Calculated properties

Mg4O8PbSi (space group P3m1) / PBEsol / formation enthalpy -2.29 eV per atom
Ru2Ti (space group Fd-3m) / PBEsol / formation enthalpy -0.14 eV per atom
SrCaAl2Si2O8F2 (space group C2) / mBEEF / formation enthalpy -3.43 eV per atom
AlNb4 (space group C2/m) / HSE06 / formation enthalpy -0.13 eV per atom
NbSiTa2 (space group Ama2) / PET-OMat-S (machine-learned potential) / formation enthalpy -0.28 eV per atom
CdGa2Se2Te2 (space group C2) / PBEsol / formation enthalpy -0.45 eV per atom
O2PbTiZr (space group Cmcm) / r2SCAN / formation enthalpy -2.15 eV per atom
AgHgBiF6 (space group P3) / SevenNet-l3i5 (machine-learned potential) / formation enthalpy -1.82 eV per atom
AsClTe (space group P63mc) / r²SCAN+D3(BJ) / formation enthalpy -0.39 eV per atom
BeCd2Mg2Te5 (space group R3m) / PBEsol / formation enthalpy -0.49 eV per atom
FeB-type HfSi (space group Pnma) / r²SCAN+SOC / formation enthalpy -0.86 eV per atom; vs measured: formation enthalpy -0.737 eV/atom (298 K)
CaPRu2Si (space group I4mm) / r2SCAN / formation enthalpy -0.94 eV per atom
fergusonite LuNbO4 / SevenNet-0 (machine-learned potential) / formation enthalpy -3.16 eV per atom
HgZnS2 (space group I-42d) / WC (remark: doubtful: it includes the strain energy of another functional's geometry) / formation enthalpy -0.51 eV per atom
Ga2AsSb (space group I-42d) / HSE06 / formation enthalpy -0.34 eV per atom
1T-Se2Sn / r²SCAN+rVV10 / formation enthalpy -0.46 eV per atom; vs measured: formation enthalpy -120 kJ/mol, or -0.43 eV/atom (298 K, thermochemical tables)
AlO4V (space group F-43m) / RPA@r²SCAN / formation enthalpy -2.68 eV per atom
AlNi6Zr (space group P4/mmm) / r2SCAN / formation enthalpy -0.42 eV per atom
ordered MgSe0.75Te0.25 (space group Cm) / r2SCAN / formation enthalpy -1.35 eV per atom
AlIn3NP2As (space group Pm) / LDA / formation enthalpy -0.21 eV per atom
Cl6Cs2NaRh (space group Fm-3m) / r2SCAN / formation enthalpy -1.73 eV per atom
Ca2InPd (space group P4/mmm) / LDA / formation enthalpy -0.59 eV per atom
SSeTe4Zn6 (space group I222) / r2SCAN / formation enthalpy -0.48 eV per atom
Li5Zn4 (space group P-3m1) / HSE06 (remark: doubtful: it includes the strain energy of another functional's geometry) / formation enthalpy -0.17 eV per atom